Simulation summary

TlLaTiS4 in P21/m by r²SCAN+rVV10 -> volume 26.6 Å³ per atom
ordered RuSb1.5P0.5 in Pm, No. 6 by r²SCAN -> volume 19.8 Å³ per atom
AgLaPt in Cmcm, No. 63 by r²SCAN -> volume 23.4 Å³ per atom
K3CeTm3S8 in R-3m by r²SCAN+rVV10 -> volume 26.5 Å³ per atom
Fr3SiTe3 in C2/m, No. 12 by r²SCAN+rVV10 -> volume 46.8 Å³ per atom
ScY5 in Cmmm, No. 65 by r²SCAN -> volume 32.2 Å³ per atom
C6H10Cl6N4Sn in P2_1/c, No. 14 by r²SCAN+rVV10 -> volume 13.3 Å³ per atom; vs measured: volume 13.70 Å³/atom (223 K, diffraction)
PuBr2Cl2 in Cmmm by r²SCAN+rVV10 -> volume 31.4 Å³ per atom
C6H4Cl4GaNSTe in P-1, No. 2 by r²SCAN+rVV10 -> volume 17.0 Å³ per atom; vs measured: volume 17.83 Å³/atom (290 K, diffraction)
Cu4InLa in F-43m, No. 216 by r²SCAN -> volume 16.6 Å³ per atom
AgNiRhF6 in P42nm by r²SCAN+U -> volume 13.1 Å³ per atom
WAl in P4/nmm by r²SCAN -> volume 15.3 Å³ per atom